First-principles data

1. CaCd2O3 [Cmcm]: r²SCAN's bands fitted to HSE06's (with spin-orbit coupling) Eg of the adopted band structure in HSE06 with spin-orbit interaction 1.90 eV
2. ScAlCO [P63mc]: PBEsol, with the gap widened to HSE06's optical dielectric constant ε∞ with the gap opened to match HSE06 6.8, static dielectric constant ε0 with a scissor correction to the HSE06 gap 20.8
3. Y6C2N(10-1) surface [C2/m]: r²SCAN surface energy per unit area 1.31 J/m^2
4. LaZn3As3 [Pnma]: r²SCAN highest principal lattice thermal conductivity (LTC) at 300 K from an r2SCAN phonon BTE calculation 2.77 W/(m K)
5. Hf2Pd(101) surface [I4/mcm]: r²SCAN work function 3.83 eV
6. indium gallium zinc oxide [R3m]: HSE06 with spin-orbit coupling where it matters, over all directions electron effective mass 0.25 m₀; vs measured: ZnInGaO4 (R-3m): electron mass = 0.2 m_e (Seebeck coefficient against carrier density)
7. Mg2HgTe3 [Cc]: r²SCAN+rVV10 magnetic moment 0.00 Bohr magnetons per atom
8. FeZn [P4/mmm]: r²SCAN ΔEf -0.01 eV atom⁻¹
9. Sr2Mn2Sb2O [P63/mmc]: r²SCAN+rVV10 frequency of the lowest-lying optic mode at the zone centre 42 1/cm
10. AcMgPb [I4/mmm]: r²SCAN ρ_calc 7.88 g/cc, energy relative to the most stable decomposition products -4 meV/atom, E_coh 3.25 eV atom⁻¹, D(EF) 0.36 per eV per atom
11. La7Pb3O2 [Cmmm]: r²SCAN+rVV10 shear modulus of elasticity 32 GPa, modulus of elasticity 83 GPa
12. TiPtSi(100) surface [Pnma]: r²SCAN surface energy per unit area 2.42 J/m^2